GGA-PBE run on Al2 As3 Ga2 N1 in No. 8 finished: enthalpy of formation = -0.32 eV atom⁻¹
PET-MAD-S 1.6 (machine-learned potential) run on Ba2AuGaBr8 in P4mm (remark: doubtful: it includes the strain energy of another functional's geometry) finished: enthalpy of formation = -1.53 eV atom⁻¹
PBE+D3(BJ) run on MgCd3Zn3Se7 in R3m finished: enthalpy of formation = -0.66 eV atom⁻¹
WC run on B2 Lu1 S6 Sc1 in No. 148 (remark: doubtful: it includes the strain energy of another functional's geometry) finished: enthalpy of formation = -1.13 eV atom⁻¹
PET-MAD-S 1.6 (machine-learned potential) run on Hf1 Se4 Ta1, 2D slab finished: enthalpy of formation = -1.18 eV atom⁻¹
GGA-PBEsol run on tetragonal PbTiO3 finished: enthalpy of formation = -2.42 eV atom⁻¹ [measured: formation enthalpy = -1191 kJ/mol (single crystal, 298 K, Knudsen effusion mass spectrometry with DSC heat capacities)]
r2SCAN+rVV10 run on Hg2 Se1 Sn1 Te2 in No. 156 (remark: doubtful: it includes the strain energy of another functional's geometry) finished: enthalpy of formation = -0.19 eV atom⁻¹
GGA-PBE run on ordered Hf0.5Ti1.5CN in No. 25 (remark: doubtful: it includes the strain energy of another functional's geometry) finished: enthalpy of formation = -1.46 eV atom⁻¹
optB88-vdW run on Ru3 Si3 V1 Zr2 in No. 38 (remark: doubtful: it includes the strain energy of another functional's geometry) finished: enthalpy of formation = -0.71 eV atom⁻¹
WC run on B4 In1 N5 in No. 160 (remark: doubtful: it includes the strain energy of another functional's geometry) finished: enthalpy of formation = -0.85 eV atom⁻¹
r²SCAN run on ordered Sn0.25Si0.75O2 in No. 160 (remark: doubtful: it includes the strain energy of another functional's geometry) finished: enthalpy of formation = -2.55 eV atom⁻¹
GGA-PBE run on Hg2 Se1 Te6 Zn5 in No. 44 finished: enthalpy of formation = -0.39 eV atom⁻¹
GGA-PBEsol run on Hf1 Pb3 Se9 Ti2 in No. 65 finished: enthalpy of formation = -0.65 eV atom⁻¹
GGA-PBEsol run on Nb1 O4 Sb1 in No. 115 finished: enthalpy of formation = -1.92 eV atom⁻¹
GGA-PBE run on C1 Ca4 I4 in No. 139 (remark: doubtful: it includes the strain energy of another functional's geometry) finished: enthalpy of formation = -1.00 eV atom⁻¹
PBE+U run on RbSrFeO3 in Cmce finished: enthalpy of formation = -2.20 eV atom⁻¹